DFT results

C2 Ge4 Si5 Sn1 (space group Cm, #8), ε_[100] = +1.6%, uniaxial
functional: DFT (PBE)
volume: 18.8 Å³/atom

C1 Co2 Mn6 N1 (space group P4/mmm, #123)
functional: PET-OMat-S (machine-learned potential)
incompressibility: 111 GPa

Au2 N1 Na1 (space group P4/mmm, #123)
functional: RPBE
enthalpy of formation: 0.32 eV per atom

Hf1 O4 Sn1 (space group Pmn2₁, #31), at 20 GPa
functional: DFT (r2SCAN)
me*: 0.45 m_e

19H-silicon carbide (space group P3m1, #156), under biaxial strain of +1.5% in the (0001) plane
functional: DFT (r2SCAN)
cell parameter a: 3.123 Å
lattice constant c: 47.72 Å
calculated density: 3.138 g/cm3
mean NN distance: 1.893 Å
shortest C nearest-neighbour distance: 1.890 Å
maximum distance from C to its first-shell neighbors: 1.908 Å
expt.: unstrained SiC (19H, P3m1): a = 3.08, c = 47.85 Å; unstrained SiC (phase not stated): density = 3200 kg/m³ (filament)

Ba2 O6 Ti1 Zr1 (space group Fm3̄m, #225)
functional: DFT (PBE)
cell parameter a: 8.242 Å
calculated density: 6.048 g/cm3
mean NN distance: 2.197 Å
shortest Ti nearest-neighbour distance: 2.003 Å
maximum distance from Ti to its first-shell neighbors: 2.003 Å

N1 Si1 V2 (space group P4/mmm, #123)
functional: PET-OMat-S (machine-learned potential)
remark: not the ground state
enthalpy of formation: -0.08 eV per atom

O2 Sc1 Se2 V1 (space group P6̄m2, #187)
functional: PBE+D3(BJ)
volume: 14.7 Å³/atom

As1 Cs2 Cu1 F6 (space group P4/mmm, #123)
functional: SevenNet-0 (machine-learned potential)
volume: 19.1 Å³/atom

O5 Ti1 W1 (space group Pmn2₁, #31)
functional: DFT (PBEsol)
volume: 13.0 Å³/atom

AgV2TiF11 (space group C2/m)
functional: DFT (r2SCAN)
total magnetic moment per atom: 0.00 μB per atom

ordered AuBr₀.₅I₀.₅ (space group Amm2, #38), under biaxial strain of +2% in the (010) plane
functional: PBE+D3(BJ)
DOS(EF): 0.088 states/eV per atom
direction-averaged in-plane stress σip (positive for tension): 1.840 GPa

GeSn2Zn3O6 (space group Pmm2), at 6 GPa
functional: PBE+D3(BJ)
cell parameter a: 3.219 Å
b: 11.12 Å
lattice constant c: 4.407 Å
calculated density: 6.341 g/cm3
mean NN distance: 1.993 Å
mean bond length between the Ge site and its 2 nearest neighbours: 2.009 Å

Al1 Ga1 In2 O6 (space group P6̄m2, #187)
functional: GW (G0W0@PBE)
calculated bandgap: 3.10 eV

ordered In₀.₂₅Al₀.₇₅Sb (space group Amm2, #38), ε_[001] = +1%, uniaxial
functional: GLLB-SC
directionally averaged hole effective mass (harmonic mean): 0.150 m_e

Al3 Ga1 P2 Sb2 (space group R3m, #160)
functional: SevenNet-l3i5 (machine-learned potential)
enthalpy of formation: -0.30 eV per atom

hafnium disulfide (HfS₂), 2D slab
functional: DFT (r2SCAN)
VBM depth below vacuum: 6.73 eV

S2 Se2 V1 W1 (space group P3m1, #156), same cell size and shape as WMoS₂Se₂
functional: vdW-DF2
DOS(EF): 0.214 states/eV per atom
spin polarization near the Fermi level: -73.50 %
largest single-site spin moment (m_max): 0.967 μB

ordered W₀.₅Mo₀.₅Te₂ (space group P6̄m2, #187)
functional: rVV10
C33: 50.45 GPa
C44: 16.80 GPa
isotropic Poisson ratio (VRH): 0.221

delta′-niobium nitride, ε_[0001] = -1%, uniaxial
functional: DFT (PBE)
volume: 10.7 Å³/atom
expt.: unstrained NbN (P63/mmc): volume = 10.55 Å³/atom (diffraction)

Al1 Mn2 Zn1 (space group P4/mmm, #123), ε_[001] = +0.8%, uniaxial
functional: PET-OMat-S (machine-learned potential)
volume: 13.4 Å³/atom

AlB2-type NbB2 (space group P6/mmm)
functional: DFT (PBE)
lowest ω_opt(Γ) (< 0 if imaginary): 414.8 1/cm

Br1 I1 Ni1, 2D slab
functional: DFT (PBEsol)
total magnetic moment per atom: 0.67 μB per atom

Cd2Zn3S3Se2 (space group R3m), +0.8% biaxial strain in the (0001) plane
functional: DFT (LDA)
directionally averaged hole effective mass (harmonic mean): 0.287 m_e
E_strained − E_unstrained: 0.964 meV per atom
direction-averaged in-plane stress σip (positive for tension): 0.990 GPa

Cu1 K2 Sb1 (space group Cmcm, #63), under biaxial strain of +1% in the (001) plane
functional: DFT (r2SCAN)
cell parameter a: 10.65 Å
b: 7.975 Å
lattice constant c: 6.186 Å
calculated density: 3.330 g/cm3
mean NN distance: 3.037 Å
shortest Sb nearest-neighbour distance: 2.504 Å

BaMnO3 (space group P63mc), spins alternating (0001) planes
functional: DFT (PBE)
largest single-site spin moment (m_max): 2.534 μB
expt.: BaMnO3 (P63/mmc): ordered moment = 1.31 μB (for Mn, 1.7 K, neutron powder diffraction)

Hf2CS2 (space group I4/mmm)
functional: DFT (PBE)
remark: doubtful
density of states within about 0.2 eV of the Fermi energy: 0.065 states/eV per atom

phosphorus (P), 2D slab, strained +1.6% along both in-plane axes
functional: DFT (PBE)
lowest ω_opt(Γ) (< 0 if imaginary): 146.5 1/cm

RuSi2 (space group Fm-3m), on the lattice of CoSi2
functional: optB88-vdW
remark: without LO-TO splitting
highest-frequency Γ mode without LO–TO splitting: 369 1/cm

Pb4 S1 Se2 Te1 (space group Pm, #6)
functional: MS2
me*: 0.35 m_e

BiSbSTe2 (space group Pm)
functional: DFT (PBEsol)
remark: doubtful: the gap is so narrow that the bands may be inverted
me*: 0.15 m_e

Si4 Ti3 W1 (space group Pmm2, #25), ε_[001] = -0.5%, uniaxial
functional: DFT (r2SCAN)
remark: doubtful: the average over energy may be far from the value at the Fermi level itself, and can even change the other way
density of states within about 0.2 eV of the Fermi energy: 0.436 states/eV per atom